Calculated properties

compound & space group & method & result & expt. \\
\hline
Rb$_{3}$TlCr$_{2}$O$_{8}$ (rubidium thallium chromium oxide) & P$\bar{3}$m1 & HSE06 & calculated minimum direct band gap 3.76 eV; calculated E$_{g}$ (with SOC) 3.65 eV; calculated lowest direct energy gap with spin–orbit effects 3.66 eV & - \\
Cd$_{2}$SnGeP$_{4}$ & I$\bar{4}$ & GW (G0W0@r²SCAN) & calculated minimum direct band gap 1.37 eV; renormalisation factor Z at the valence-band maximum 0.76; spectral weight of the quasiparticle peak at the CBM 0.78; calculated E$_{g}$ (with SOC) 1.36 eV; calculated lowest direct energy gap with spin–orbit effects 1.36 eV & - \\
ZrTaVO$_{6}$ (zirconium tantalum vanadium oxide) & P4$_{2}$nm & HSE06 & calculated minimum direct band gap 3.00 eV; calculated E$_{g}$ (with SOC) 2.99 eV & - \\
K$_{6}$AuBr$_{5}$ (potassium gold bromide) & C2/m & HSE06 & calculated minimum direct band gap 4.65 eV; calculated E$_{g}$ (with SOC) 4.53 eV; calculated lowest direct energy gap with spin–orbit effects 4.55 eV & - \\
InSbSe$_{3}$ & Cmc2$_{1}$ & HSE06 & calculated minimum direct band gap 1.41 eV; calculated E$_{g}$ (with SOC) 0.58 eV; calculated lowest direct energy gap with spin–orbit effects 1.33 eV & InSbSe3 (Pnma): band gap = 0.92 eV (optical measurement); InSbSe3 (α, orthorhombic): band gap = 1.1 eV \\
Ba$_{2}$CePaP$_{4}$ (barium cerium protactinium phosphide) & P2/m & HSE06 & calculated minimum direct band gap 0.63 eV & - \\
CuCd$_{3}$Br$_{8}$ (copper cadmium bromide) & C2/m & HSE06 & calculated minimum direct band gap 2.15 eV & - \\
CeUCl$_{6}$ (cerium uranium chloride) & P$\bar{6}$ & HSE06 & calculated minimum direct band gap 2.59 eV & - \\
RbSn2MoF8 & P-1 & HSE06 & calculated minimum direct band gap 3.75 eV & - \\
FeRhTeO$_{6}$ & P4$_{2}$nm & HSE06 & calculated minimum direct band gap 2.43 eV; calculated E$_{g}$ (with SOC) 2.44 eV & - \\
rucklidgeite (PbBi$_{2}$Te$_{4}$) & R$\bar{3}$m & HSE06 & calculated minimum direct band gap 0.94 eV; calculated E$_{g}$ (with SOC) 0.10 eV; calculated lowest direct energy gap with spin–orbit effects 0.11 eV & band gap = 0.23 eV (an indirect gap, at 17 K, by angle-resolved photoemission, on a single crystal) \\
barium germanate & P2$_{1}$2$_{1}$2$_{1}$ & GW (G0W0@r²SCAN) & calculated minimum direct band gap 6.55 eV; renormalisation factor Z at the valence-band maximum 0.78; spectral weight of the quasiparticle peak at the CBM 0.85; calculated E$_{g}$ (with SOC) 6.46 eV; calculated lowest direct energy gap with spin–orbit effects 6.55 eV & - \\